DFT results

Crystal  Space group  System  Method  Remark  Highest-frequency Γ mode without LO–TO splitting [cm-1]  observed
Fe2CoNi2  I4mm  -  MEAM (force field)  without LO-TO splitting  302  -
CdPb₂S₆Sr  I4̄2m, #121  -  SevenNet-l3i5 (machine-learned potential)  without LO-TO splitting  550  -
AlAs₃Ga₂  Imm2, #44  +1% axial strain in the [010] direction  PET-OMAD-S (machine-learned potential)  without LO-TO splitting  344  -
B1 AsSc  -  -  PET-OMAD-S (machine-learned potential)  without LO-TO splitting  235  -
wurtzite InN  P63mc  +1.5% biaxial strain in the (10-10) plane  GFN1-xTB (tight binding)  without LO-TO splitting  425  InN (F-43m): highest zone-centre phonon 457 cm⁻¹ (film, Raman scattering)
wurtzite AsGa  -  -  rSCAN  without LO-TO splitting  272  AsGa (P63mc): highest zone-centre phonon 267 cm⁻¹ (nanostructure, Raman scattering at room temperature)
C₂SiZr  P6₃mc, #186  -  PBEsol  without LO-TO splitting  799  -
Ga₂SeTe  R3m, #160  -  PET-MAD-S 1.6+D3(BJ) (machine-learned potential)  without LO-TO splitting  295  -
C₄NbWZr₂  C2/m, #12  -  PET-OMat-S (machine-learned potential)  without LO-TO splitting  660  -
In8Te2Se3S3  Pm  -  PET-MAD-S 1.6+D3(BJ) (machine-learned potential)  without LO-TO splitting  292  -
rhombohedral Sb  -  +2% axial strain in the [112̄0] direction  r2SCAN  without LO-TO splitting  154  Sb (R-3m): highest zone-centre phonon 150 cm⁻¹ (at room temperature, by Raman spectroscopy, on crystalline antimony of 99.999% purity)
Mo₂PtRh  P3m1, #156  -  MACE-MPA-0 (machine-learned potential)  without LO-TO splitting  198  -
rhombohedral Bi₂Se₃  -  biaxially strained by +1% in the (0001) plane  PET-OMat-S+D3(BJ) (machine-learned potential)  without LO-TO splitting  173  unstrained Bi2Se3 (R-3m): highest zone-centre phonon 174.5 cm⁻¹ (single crystal, Raman scattering)
NbSe₂  -  freestanding sheet  GFN1-xTB (tight binding)  without LO-TO splitting  267  -
Br₂Ca₂CuO₂  -  freestanding sheet, in-plane εxx = εyy = +0.8%  PET-OMAD-S (machine-learned potential)  without LO-TO splitting  595  -
AlLiTe₂  R3m, #160  -  PBEsol  without LO-TO splitting  406  -